DFT results

compound & space group & system & theory & remark & heat of formation [eV atom⁻¹] & experiment \\
\hline
rhombohedral Ca$_2$NI & No. 166 & - & DFT (PBEsol) & - & -1.36 & - \\
ScBi3Sb4Se4Te8 & - & sheet & MACE-MPA-0 (machine-learned potential) & - & -0.41 & - \\
monoclinic ZnMg$_2$O$_3$ & No. 11 & - & MACE-MPA-0 (machine-learned potential) & - & -2.37 & - \\
HfNbN2 & P-6m2 & - & PET-OMAD-S (machine-learned potential) & - & -1.61 & - \\
Ru2GaAl & P4/mmm & - & WC & doubtful: it includes the strain energy of another functional's geometry & -0.47 & - \\
B1 scandium mononitride & - & - & DFT (PBE) & - & -1.93 & formation enthalpy -284.5 kJ/mol (single crystal, 298 K) \\
wurtzite zinc(II) sulfide & No. 186 & - & DFT (PBEsol) & - & -0.83 & ZnS (sphalerite, F-43m): formation enthalpy -205.98 kJ/mol (298.15 K) \\
Zn4Te3Se & Amm2 & - & PBE+D3 & doubtful: it includes the strain energy of another functional's geometry & -0.46 & - \\
monoclinic Ta$_4$AsP$_3$ & No. 5 & - & DFT (PBE) & - & -0.84 & - \\
tetragonal Nb$_2$ZrHfO$_8$ & No. 89 & - & MACE-MPA-0 (machine-learned potential) & - & -3.02 & - \\
orthorhombic SnBaGe$_2$ & No. 63 & - & DFT-LDA & - & -0.45 & - \\
orthorhombic TiTa$_2$C$_3$ & No. 71 & - & r2SCAN meta-GGA & - & -0.89 & - \\
orthorhombic NiCoB$_2$ & No. 26 & - & DFT-LDA & doubtful: it includes the strain energy of another functional's geometry & -0.35 & - \\
Ba3SrSn4O12 & P-42m & - & r2SCAN meta-GGA & doubtful: it includes the strain energy of another functional's geometry & -2.45 & - \\
monoclinic YCBr & No. 12 & sheet, 1 layer & r2SCAN+rVV10 & doubtful: it includes the strain energy of another functional's geometry & -1.41 & - \\
trigonal MoSSe & No. 164 & sheet, 1 layer & SCAN & doubtful: it includes the strain energy of another functional's geometry & -0.80 & - \\
Al2TeSe & R3m & sheet, 1 layer & PET-OMat-S+D3(BJ) (machine-learned potential) & - & -0.38 & - \\
triclinic GaCs$_4$B$_3$Se$_{12}$ & No. 1 & - & DFT (PBE) & - & -0.64 & - \\
D0c AlPt$_3$ & - & - & PET-MAD-S 1.6 (machine-learned potential) & - & -0.73 & AlPt3 (P4/mbm): formation enthalpy -280 kJ/mol (quoted from the de Boer 1988 and Pretorius 1991 compilations) \\
rhombohedral Ge$_2$Si$_3$C$_3$Sn$_2$ & No. 160 & - & DFT (PBEsol) & - & 0.49 & - \\
Sc3AlInN5 & Cm & - & DFT (PBEsol) & - & -1.41 & - \\
orthorhombic VWO$_4$ & No. 65 & - & DFT-LDA & - & -2.56 & - \\
orthorhombic Si$_2$CN$_4$ & No. 41 & - & DFT-LDA & doubtful: it includes the strain energy of another functional's geometry & -0.99 & - \\
Al4GeO8 & C2/m & - & MACE-MPA-0 (machine-learned potential) & - & -2.86 & - \\